Computed values

| Crystal | Symmetry | Method | Result | observed |
|---|---|---|---|---|
| tetragonal PbCuHfO$_{4}$ | I4mm | GGA-PBEsol | mass per unit volume 9.328 g/cm^3; mean distance to the closest neighbouring atom 2.067 Å; unit-cell edge length a 3.711 Å; lattice parameter c 13.27 Å; mean Pb-site bond distance (CN = 8) 2.826 Å | - |
| 1T-niobium(IV) sulfide | - | PBE+D3(BJ) | mass per unit volume 4.751 g/cm^3; mean distance to the closest neighbouring atom 2.469 Å; unit-cell edge length a 3.322 Å; lattice parameter c 5.742 Å; mean Nb-site bond distance (CN = 6) 2.469 Å | NbS2 (P-3m1): a = 3.42, c = 5.938 Å (film, 293 K, synchrotron powder XRD); NbS2 (rhombohedral, R3m): density = 4.4 g/cm³ (298 K) |